Computed values

| Crystal | Symmetry | Case | Theory | Remark | Result | measured |
|---|---|---|---|---|---|---|
| IrCuAl2 | Pmmm | Si substituting for Al, under -3% of biaxial strain in the (100) plane, 25% Si | PBE | - | density of states within about 0.4 eV of the Fermi energy 0.358 states/eV per atom | - |
| CoPtGeSi | Pmc21 | (010) surface, 18.1 Å film | r2SCAN+rVV10 | - | work function Φ 4.7 eV | - |
| InAl₂N₃ | No. 8 | neutral Vac_{In} (site 1 of 2), relative to the pure elements, supercell of 36 atoms | PBE+D3 | doubtful: it includes the strain energy of another functional's geometry | E_f 6.4 eV | - |
| Ta₂Co | No. 140 | - | PET-OMat-S (machine-learned potential) | - | volume 16 A^3/atom | volume = 15.49 Å³/atom (diffraction) |
| TaNbCoAl | No. 216 | Mn_{Nb}, 1 of 8 replaced | LAK | doubtful: it includes the strain energy of another functional's geometry | energy of substitution -0.5 eV | - |
| NaLi7B4O10 | P1 | - | r2SCAN | doubtful: it includes the strain energy of another functional's geometry | E_form -2.4 eV atom⁻¹ | - |
| Al₂TeSe | - | 2D sheet | HSE06 | doubtful | electron affinity χ 3.5 eV | - |
| HfSiC₂ | No. 156 | - | PBE | - | E_form -0.1 eV atom⁻¹ | - |
| Heusler Ni₂ZnGe | - | neutral Vac_{Ni}, relative to the pure elements, supercell of 32 atoms | WC | doubtful: it includes the strain energy of another functional's geometry | E_f 0.5 eV | - |
| HfWN2 | P-6m2 | Nb substituting for W, 25% Nb | r2SCAN+rVV10 | - | density of states within about 0.4 eV of the Fermi energy 0.164 states/eV per atom | - |
| Mg₃Al₂S₆ | No. 58 | - | PET-MAD-S 1.6 (machine-learned potential) | - | elastic-constant Debye temperature TD 405.9 K | - |
| FeNiB₂(100) surface | No. 31 | 7.7-Å-thick slab | PBE | doubtful | density of states within about 0.2 eV of the Fermi energy 0.450 states/eV per atom | - |
| Nb₂MoCN₂ | No. 187 | In_{Mo}, 1 of 4 replaced | WC | - | density of states within about 0.4 eV of the Fermi energy 0.379 states/eV per atom | - |
| Ge₃Si₃N₈ | No. 174 | - | HSE06 | - | calculated widest gap in the density of states around EF 4.831 eV; calculated electronic gap between occupied and empty levels 4.831 eV | - |
| MnCoF₄ | No. 35 | Cl_{F} (next to 2 Co and 1 Mn), 1 of 16 replaced | PBE | - | lattice parameter a 6.814 angstrom; b-axis length 7.063 angstrom; unit-cell edge length c 3.301 angstrom; average distance from the dopant site to its 3 nearest neighbors 2.312 angstrom; relative change in mean atomic volume 3.880 % | - |
| Hf₃Zr₂C₅ | No. 166 | - | PET-OMAD-S (machine-learned potential) | - | bulk modulus K 225 GPa | - |
| MgCdZn3O5 | Cm | - | PBEsol | - | calculated VBM–CBM gap 0.6 eV | - |
| CdZnSSe | No. 156 | As_{S} (next to 3 Cd and 1 Zn), 1 of 8 replaced | RPBE | doubtful: the moment doesn't fit the electron count, so bands are partly filled on this k-mesh | calculated widest gap in the density of states around EF 0.611 eV; calculated electronic gap between occupied and empty levels 0.000 eV | Cd0.5Zn0.5S0.5Se0.5 (wurtzite, P63mc): band gap = 2.45 eV (film, 300 K, optical transmission) |
| Hf2ZrSi3N8 | P1 | - | PBE | doubtful: it includes the strain energy of another functional's geometry | E_form -1.2 eV atom⁻¹ | - |
| Ga₆Se₃Te₂S | - | neutral Vac_{Se} (site 2 of 2) in a sheet, relative to the pure elements, supercell of 36 atoms | WC | doubtful: it includes the strain energy of another functional's geometry | E_f 2.9 eV | - |
| AuCuSn₂ | No. 146 | - | TPSS | - | calculated VBM–CBM gap 0.0 eV | - |
| HfZrO4 | Pc | (010) surface, 10.5 Å film | LDA | doubtful: it includes the strain energy of another functional's geometry | surface energy 1.8 J m⁻² | - |
| Ti₂CrN₃ | No. 12 | - | PBE | - | volume 9 A^3/atom | - |
| Bi₄Sb₂Te₆S₃ | - | 2D sheet | PBEsol | - | alloy formation energy referenced to the corresponding Bi₄Sb₂Te₉ and Bi₄Sb₂S₉ sheets 28.05 meV atom⁻¹ | - |